First-principles data

compound; space group; case; observed; method; remark; result
InAg2MgBa; I-4m2, #119; -; -; PET-MAD-S 1.6 (machine-learned potential); -; "elastic constant C44 20.17 GPa; Poisson's ratio (Hill average) 0.369; longitudinal speed of sound in a polycrystal 3.233 km/s; transverse speed of sound in a polycrystal 1.474 km/s; elastic Debye temperature 166.2 K"
Zn4S2SeTe; P-4m2, #115; -; -; Stillinger-Weber (force field); -; "shear modulus (Hill average) 35.18 GPa; Young's modulus (Hill average) 93.42 GPa; elastic constant C11 153.2 GPa; elastic constant C12 59.35 GPa; elastic constant C13 70.33 GPa; elastic constant C33 112.7 GPa"
PbFCl-type lanthanum fluoride selenide; -; -; -; SOGGA; -; formation energy -2.98 eV per atom
Ga2InGe; P4/mmm, #123; -; -; PBEsol; -; volume 19.9 Å³ per atom
Sr2BN2H; R-3m, #166; -; -; HSE06; -; "density 3.182 g/cm³; mean distance to the nearest neighbour 1.985 Å; lattice constant a 4.034 Å; lattice constant c 23.89 Å; mean distance from the Sr site to its 3 nearest neighbours 2.485 Å"
BiSbS2F2; Pmn21, #31; -; -; HSE06+D3(BJ); -; formation energy -1.29 eV per atom
Nb3Al5; Cmmm; -; -; LDA; -; density of states within about 0.2 eV of the Fermi level 0.494 states/eV per atom
MnPtCu2; I4/mmm; +3% uniaxial strain along [110]; -; PBEsol; -; calculated band gap 0.00 eV
Mg5OTe4; I-4m2, #119; -; -; PBEsol; -; "shear modulus (Hill average) 15.17 GPa; Young's modulus (Hill average) 40.98 GPa; elastic constant C11 72.36 GPa; elastic constant C12 32.89 GPa; elastic constant C13 32.71 GPa"
HfSi3C4; P-4m2, #115; -; -; GFN1-xTB (tight binding); doubtful: the cell is unstable against strain in DFT; bulk modulus 167 GPa
Sn2ZnO3; C2/m; -; -; HSE06; doubtful; calculated band gap 0.28 eV
BiNa3Sb2Te6; C2/m, #12; -; -; r²SCAN; -; electron effective mass 0.16 electron masses
LaClBrI; R3m, #160; -; -; HSE06+D3; -; calculated band gap 3.79 eV
Pb2SrSe3; P-3m1, #164; -; -; r²SCAN; -; formation energy -1.23 eV per atom
PdPtRhNb; I-4m2, #119; -; -; r²SCAN+SOC; -; formation energy -0.57 eV per atom
titanium monosilicide (TiSi); P4/mmm, #123; -; -; MS2; -; volume 14.3 Å³ per atom
Ga4HgP4Te; R3m, #160; -; -; GAM; -; volume 23.7 Å³ per atom
FeNbVO6; P1; -; -; vdW-DF-C09; -; magnetic moment 0.44 μB per atom
NaCl-type thallium(I) iodide; -; at the lattice parameters of TlAt; -; r²SCAN; -; "mean distance to the nearest neighbour 3.581 Å; mean distance from the I site to its 6 nearest neighbours 3.581 Å"
ScZr2N3; P-3m1; -; -; PBEsol; -; volume 11.6 Å³ per atom
Si4C3Ge; Pmm2, #25; biaxially strained by +1% in the (001) plane; -; HSE06; without LO-TO splitting; highest zone-center phonon 790 cm⁻¹
B1 magnesium selenide; -; uniaxial strain ∥ [001]: +1.2%; -; LDA; -; volume 19.7 Å³ per atom
Ti3Cu; Pm-3n; on the lattice of Ti3Pd; -; r²SCAN; -; "mean distance to the nearest neighbour 2.595 Å; mean distance from the Cu site to its 12 nearest neighbours 2.818 Å"
Cs2KAc3Te6; C2/m; -; -; HSE06; -; calculated band gap 2.58 eV
hexagonal Mn3Ge; P63/mmc, #194; biaxially strained by +0.8% in the (0001) plane; -; PET-OMat-S (machine-learned potential); -; "energy relative to the unstrained cell 0.133 meV/atom; mean in-plane stress, positive in tension 0.555 GPa"
ZnCuPtTa; F-43m, #216; -; -; PET-OMAD-S (machine-learned potential); without LO-TO splitting; highest zone-center phonon 174 cm⁻¹
Pt3Au5; R-3m; -; -; HSE06; -; formation energy 0.02 eV per atom
Al3PtTa2; R-3m, #166; -; -; HSE06; -; formation energy -0.72 eV per atom
Ga5P4Sb; I-4m2, #119; -; -; GFN1-xTB (tight binding); -; volume 23.7 Å³ per atom
WC-type vanadium mononitride; -; -; VN (Fm-3m): bulk modulus 267.7 GPa (film, from elastic constants measured by line-focus acoustic microscopy); PBEsol; -; bulk modulus 363 GPa
PtRhIrTi; Pmmm, #47; -; -; rev-vdW-DF2; -; calculated band gap 0.00 eV
HfIn; P21/m; -; -; HSE06; -; calculated band gap 0.00 eV